DFT results

BEEF-vdW predicts that a neutral Ga antisite on the P site (GaP) in Ca4GaP (No. 123) (24-atom simulation cell) has a density of states within about 0.4 eV of the Fermi level of 0.643 states/eV per atom.
BLYP gives the PdTi5 (110) surface (No. 123) (d_slab = 8.2 Å) a work function of 3.53 eV.
DFT (PBEsol) predicts that Mo3Ti (No. 65) has a formation energy of -0.07 eV per atom.
HISS predicts that the (11-20) surface of RbCoBiCl6 (P312) (10.0 Å film) has a magnetic moment of 0.33 μB per atom.
PET-OMAD-S (machine-learned potential) predicts that the (100) surface of Ag3Te (I4/mmm) (8.5 Å film) has a surface energy of 0.65 J/m².
DFT (PBEsol) predicts that a Mn substitutional on Co (MnCo) in CoRuTaTi (No. 47) (1/8 substitution) has a substitution energy of -0.32 eV.
r2SCAN meta-GGA predicts that the In3La3Pt2 (10-10) surface (No. 189) (d_slab = 6.7 Å) has a mean distance to the nearest neighbour of 2.868 Å, a distance between the film's outermost nuclei of 5.282 Å and a shortest distance between two atoms of 2.788 Å.
MS2 predicts that bcc molybdenum has a volume of 15.5 Å³ per atom. In the lab, it shows a volume of 15.58 Å³/atom (diffraction).
r2SCAN+rVV10 predicts that a free-standing 2D crystal of NiC4N2H8O4 (No. 12) (2 monolayers) has an electron affinity of 3.10 eV.
HISS gives a slab model of the (010) surface of manganese tetraboride (thickness t ≈ 11 Å) (remark: doubtful) a magnetic moment of 0.25 μB per atom.
DFT (PBEsol) gives the Pd5V (100) surface (No. 65) (d_slab = 3.8 Å) a density of states within about 0.2 eV of the Fermi level of 0.972 states/eV per atom, a spin polarisation near the Fermi level of 18.96 % and a largest spin moment on one atom of 0.451 μB.
SevenNet-0 (machine-learned potential) gives AlCo4Ga3 (No. 123) a bulk modulus of 192 GPa.
HSE06 hybrid DFT predicts that a Zr substitutional on Hf (ZrHf) in HfIrRhSn (No. 119) (1/8 substitution) (remark: doubtful) has a density of states within about 0.4 eV of the Fermi level of 0.138 states/eV per atom.
DFT (PBEsol) gives BaSn2SrZn2 (No. 164) a lowest optical phonon at the zone centre (negative if imaginary) of 54.09 cm⁻¹.
HSE06 hybrid DFT predicts that the (110) surface of La5AgZn4 (P4/mmm) (5.3 Å film) has a calculated band gap of 0.00 eV.
MS-PBEl gives a Ge substitutional on Sn (GeSn) in CSi6Sn (No. 156) (1/4 substitution) (remark: doubtful) a density of states within about 0.4 eV of the Fermi level of 0.103 states/eV per atom.
r2SCAN meta-GGA gives a neutral Sc vacancy (VSc) (site 4 of 5) in InN7Sc5Y (No. 8) (28-atom simulation cell) (remark: doubtful: the moment doesn't fit the electron count, so bands are partly filled on this k-mesh) a net spin moment of the cell of 2.144 μB and a largest spin moment on one atom of 0.445 μB.
r2SCAN meta-GGA predicts that a neutral Ca vacancy in CaMg2Rh (Pnma) (32-atom cell) has a density of states within about 0.4 eV of the Fermi level of 0.439 states/eV per atom.
HSE06 hybrid DFT gives CsRbMgFeH6 (P3m1) a shear modulus (Hill average) of 13.65 GPa, a Young's modulus (Hill average) of 34.08 GPa, an energy of mixing from Rb2MgFeH6 and Cs2MgFeH6 in the P-3m1 structure of 2.778 meV/atom, a Poisson's ratio (Hill average) of 0.248, a longitudinal speed of sound in a polycrystal of 3.569 km/s and a transverse speed of sound in a polycrystal of 2.066 km/s.
r2SCAN meta-GGA predicts that Mg substituting for Tl in TlCuPSe3 (P21/c) (1 in 8) (remark: doubtful: a missing or small moment may come from starting with too little spin, or none) has a substitution energy of 0.88 eV.
vdW-DF2 gives a P substitutional on Se (P_Se) (next to 2 Hf and 1 V) in Hf2Se10V2Zr (No. 12) (10% P doping) a density of states within about 0.4 eV of the Fermi level of 0.438 states/eV per atom, a spin polarisation near the Fermi level of 51.87 %, a net spin moment of the cell of 1.349 μB and a largest spin moment on one atom of 1.352 μB.
DFT (PBEsol) gives a neutral O interstitial in CsRu2As2 (I4/mmm) (25-atom cell) a density of states within about 0.4 eV of the Fermi level of 0.700 states/eV per atom.
PET-MAD-S 1.6 (machine-learned potential) gives the As3Mo2 (100) surface (No. 11) (d_slab = 12.0 Å) a surface energy of 1.07 J/m².
DFT (PBEsol) gives the Ag2Au3In2 (001) surface (No. 12) (d_slab = 13.2 Å) a mean distance to the nearest neighbour of 2.816 Å, a distance between the film's outermost nuclei of 11.66 Å and a shortest distance between two atoms of 2.756 Å.